Calculated properties

| formula | space group | functional | shear modulus [GPa] | Young's modulus [GPa] | observed |
|---|---|---|---|---|---|
| wurtzite GaSb | P63mc | r²SCAN | 35 | 85 | GaSb (F-43m): shear modulus 34.2 GPa (isotropic average of measured elastic constants); GaSb (sphalerite, F-43m): Young's modulus 76 GPa |
| La$_2$Pt$_2$O$_7$ | Fd$\bar{3}$m | r²SCAN | 78 | 206 | - |
| Cs$_2$Pt$_3$Se$_4$ | Fmmm | r2SCAN+rVV10 | 11 | 28 | - |
| Hg$_3$ZrSe$_2$Cl$_6$ | P2$_1$/c | r2SCAN+rVV10 | 10 | 27 | - |
| La$_8$Ge$_5$Te | I$\bar{4}$ | r²SCAN | 27 | 68 | - |
| AgMgInSe3 | C2221 | r2SCAN+rVV10 | 14 | 38 | - |
| BaMnS$_2$ | Pnma | r²SCAN | 23 | 59 | - |
| Na2SrCl4 | Cmcm | r²SCAN | 14 | 36 | - |